Calculated properties

With PBE+D3, we obtain for C substituting for N (site 1 of 3) in Ga5AlN6 (space group P31m) (16.7% C) a computed largest energy gap near the Fermi level of 2.325 eV and a computed electronic gap between occupied and empty levels of 0.000 eV.
Calculations on GaAl3O6 (space group R-3, no. 148) with HSE06@PBE yield a computed largest energy gap near the Fermi level of 6.284 eV and a computed electronic gap between occupied and empty levels of 6.284 eV. In the lab, GaAl3O6 (alloy, R-3c) shows a band gap of 7.88 eV (film, XPS energy-loss onset).